Computed values

* PtSnSe4 [P2/c, no. 13], sheet, layer count 2: HSE computed E_g (direct) 1.721 eV
* SnHfS2Se2 [P2/m, no. 10]: HSEsol (remark: doubtful: the gap is so narrow that the bands may be crossed or inverted) computed E_g (direct) 0.737 eV
* PbTe, (001) film, about 10 Å thick, with Sn for the outermost Pb: DFT-LDA computed E_g (direct) 0.297 eV
* moganite (SiO2): PBE0@PBE computed E_g (direct) 8.743 eV [observed: SiO2 (P42/mnm): optical gap = 8.75 eV (single crystal, 290 K, optical absorption threshold)]
* NbTaO5 [P2_1/m, no. 11], (010) face, d_slab = 7.7 Å: DFT-LDA computed E_g (direct) 2.803 eV
* La4N3H3 [P2/m, no. 10], (100) face, d_slab = 12.0 Å: GGA-PBE computed E_g (direct) 1.735 eV
* rocksalt NaBr, (110) face, d_slab = 12.6 Å: r²SCAN computed E_g (direct) 4.483 eV [observed: bulk NaBr (Fm-3m): band gap = 7.1 eV]
* Cu2AgCl3 [I-4m2, no. 119], (100) face, d_slab = 3.8 Å: GLLB-SC computed E_g (direct) 3.229 eV